Simulation summary

VCuCd2 (P4/mmm), lattice fixed to that of VCuGa2
functional: r²SCAN
remark: doubtful: a control may not isolate what it is meant to, or may not be quite as described
bulk modulus: 284 GPa

C16H12N8Se2 (P-1)
functional: r2SCAN+D3(BJ)
remark: without LO-TO splitting
top optical phonon: 3227 cm⁻¹

HfTiSn2S8 (P3m1)
functional: r2SCAN+D3(BJ)
lattice constant a: 3.593 Å
lattice constant c: 23.45 Å
density: 4.562 g/cm³
mean distance to the nearest neighbour: 2.523 Å

AsOF (Cc), biaxial ε∥ = +3%, (100) plane
functional: TASK
mean electron mass: 1.06 electron masses

Mn2Ga5 (P4/mbm), under 6 GPa pressure
functional: GGA-PBEsol
density of states within about 0.4 eV of the Fermi level: 0.456 states/eV per atom
spin polarisation near the Fermi level: -21.93 %
largest spin moment on one atom: 1.945 μB
measured: Mn2Ga5 (P4/mbm) at ambient pressure: ordered moment = 1.777 μB (for Mn, neutron diffraction)

ZrO2 (Pca21), -3% biaxial strain in the (010) plane
functional: r²SCAN
volume: 11.0 Å³ per atom
measured: unstrained ZrO2 (Pca21): volume = 11.28 Å³/atom (diffraction)

MnIn2 (P4/mmm)
functional: r²SCAN
volume: 22.8 Å³ per atom

cuprokalininite (copper thiochromite), I41/amd symmetry prior to optimization
functional: SCAN
density of states within about 0.4 eV of the Fermi level: 0.329 states/eV per atom
largest spin moment on one atom: 2.850 μB

CuAu-type InGaP2, lattice fixed to that of InAlP2
functional: GGA-PBEsol
mean electron mass: 0.08 electron masses
measured: InGaP2 (alloy, F-43m): electron mass = 0.092 m_e (film, optically detected cyclotron resonance)

SiSb4Se7 (P-3m1)
functional: BEEF-vdW
lowest optical phonon at the zone centre (negative if imaginary): -83.33 cm⁻¹

potassium tetratitanate (K2Ti4O9) (C2/m)
functional: HSE
shortest distance from Ti to its first shell of neighbours: 1.699 Å
longest distance from Ti to its first shell of neighbours: 2.215 Å

HfVO4 (I41md), +1.5% uniaxial strain along [100], other dimensions held
functional: r²SCAN
mean distance to the nearest neighbour: 1.942 Å
shortest distance from V to its first shell of neighbours: 1.906 Å
longest distance from V to its first shell of neighbours: 2.045 Å

Zr3TiC2Sn2 (P3m1)
functional: WC
energy of formation: -0.87 eV per atom

Pt2Sn3 (P6_3/mmc)
functional: r²SCAN
energy of formation: -0.51 eV per atom

Nb2SbO7F (Cmmm), biaxial ε∥ = +3%, (001) plane
functional: RS-DDH
calculated smallest direct gap: 3.290 eV

Sn4Se3Te, isolated sheet, isotropic in-plane strain of +1.5%
functional: r²SCAN
electron affinity: 3.29 eV